Calculated properties

crystal & space group & case & functional & remark & result & measured \\
\hline
Sn2ZrTiO6 & P4/mmm & - & RPBE & - & calculated band gap 1.20 eV & - \\
CaCl2 (calcium chloride) & Fm-3m & (001) plane strained biaxially by +3%, remaining dimensions unchanged & DFT-PBEsol & - & static dielectric constant 12.5 & unstrained CaCl2 (deformed rutile, Pnnm): static permittivity 10.5 \\
BePbS2 & P4/mmm & - & DFT-PBE & - & density of states within about 0.2 eV of the Fermi level 0.186 states/eV per atom; mean Fermi velocity 6.842 10⁵ m/s & - \\
B1 germanium carbide & - & - & vdW-DF-cx & - & density of states within about 0.2 eV of the Fermi level 0.419 states/eV per atom; mean Fermi velocity 6.975 10⁵ m/s & - \\
Mo4SSe5Te2 & Pm & uniaxial strain ∥ [010]: -0.75% & PBE+D3(BJ) & - & longest distance from Se to its first shell of neighbours 2.539 Å; mean transverse strain 0.140 % & - \\
Sr2TiRuO6 & I4/m & +1% biaxial strain parallel to (100) & DFT-PBE & - & lattice constant c 7.963 Å; density 5.630 g/cm³; mean distance to the nearest neighbour 2.127 Å; shortest distance from Sr to its first shell of neighbours 2.748 Å; longest distance from Sr to its first shell of neighbours 2.858 Å; strain normal to the (100) plane -0.761 % & - \\
VMoCl6 & P-31m & - & optB88-vdW & - & calculated band gap 0.00 eV & - \\
Ag2MnSn & Fm-3m & - & DFT-PBE & - & lowest optical phonon at the zone centre (negative if imaginary) 95.43 cm⁻¹ & - \\
Cd3Sn5Se8 & Fmm2 & - & vdW-DF-C09 & - & formation energy -0.31 eV/atom & - \\
ZnSbBiS & P4/nmm & 3 GPa & DFT (r2SCAN) & - & volume 23.2 Å³/atom & - \\
Hf3S4Se2 & Cm & +1% biaxial strain parallel to (010) & PBE+D3(BJ) & - & lattice constant a 13.48 Å; lattice constant b 3.631 Å; lattice constant c 8.701 Å; density 6.631 g/cm³; mean distance to the nearest neighbour 2.562 Å; shortest distance from S to its first shell of neighbours 2.530 Å & - \\
Al4P3Sb & Cm & - & WC & doubtful & electron effective mass 0.32 m_e & - \\
KNbSe3 & R3m & - & DFT (r2SCAN) & - & hole mass (harmonic mean over directions) 0.517 m_e & - \\
In2AlP2As & P3m1 & - & WC & - & electron effective mass 0.04 m_e & - \\
W2CuAl5 & P4/mmm & uniaxial strain ∥ [100]: +1.6% & DFT (r2SCAN) & - & calculated band gap 0.00 eV & - \\
LiBaAs & P-6m2 & -1.2% biaxial strain parallel to (0001) & DFT (r2SCAN) & doubtful; without LO-TO splitting & highest zone-center phonon 325 cm-1 & - \\
orthorhombic La-123 & - & +2% biaxial strain parallel to (001) & PET-MAD-S 1.6 (machine-learned potential) & - & volume 14.1 Å³/atom & - \\
cubic rubidium selenide & - & - & PBE0@PBE & - & calculated band gap 3.32 eV & - \\
HgZn5Se6 & Pm & +1% biaxial strain parallel to (001) & mBJ & - & calculated band gap 1.90 eV & - \\
TaVO5 & I4mm & - & DFT-PBEsol & - & formation energy -2.45 eV/atom & - \\
NaCsSe & P4/nmm & - & hybrid DFT (HSE06) & - & calculated smallest direct gap 2.437 eV & - \\
AlN & F-43m & +2% biaxial strain in the (111) plane & GLLB-SC & - & hole mass (harmonic mean over directions) 0.721 m_e & - \\
delafossite CuInO2 & R-3m & +0.75% biaxial strain in the (0001) plane & DFT-PBE & - & volume 14.4 Å³/atom & unstrained CuInO2 (R-3m): volume 13.60 Å³/atom (diffraction) \\
LiInSeTe & I212121 & +1.5% biaxial strain in the (001) plane, other dimensions held & DFT-PBE & - & electron effective mass 0.21 m_e & - \\
face-centered cubic ruthenium metal & - & - & DFT (LDA) & - & bulk modulus 356 GPa & Ru (hcp, P63/mmc): bulk modulus 323.4 GPa (powder, 300 K, XRD compression curve to 151 GPa) \\
Bi2STe2 & R3m & - & PBE+D3(BJ) & - & volume 30.4 Å³/atom & Bi2STe2 (R-3m): volume 32.29 Å³/atom (diffraction) \\
Ni2In3 & P-3m1 & - & DFT (LDA) & - & volume 16.9 Å³/atom & volume 17.65 Å³/atom (diffraction) \\
Mg4Zn3O7 & R3m & 4 GPa & DFT-PBE & - & electron effective mass 0.32 m_e & - \\
SnO2 (stannic oxide) & - & 2D slab & HSEsol & - & calculated smallest direct gap 4.870 eV & - \\
α-quartz germanium oxide & - & - & DFT-PBE & - & volume 14.3 Å³/atom & volume 13.54 Å³/atom (298 K, diffraction) \\
Zn2Re2O7 & Fd-3m & - & DFT-PBEsol & - & density of states within about 0.4 eV of the Fermi level 0.585 states/eV per atom; spin polarisation near the Fermi level -2.41 %; largest spin moment on one atom 0.551 μB & - \\
A15 Mo3Ir & - & - & DFT-PBEsol & - & formation energy -0.10 eV/atom & - \\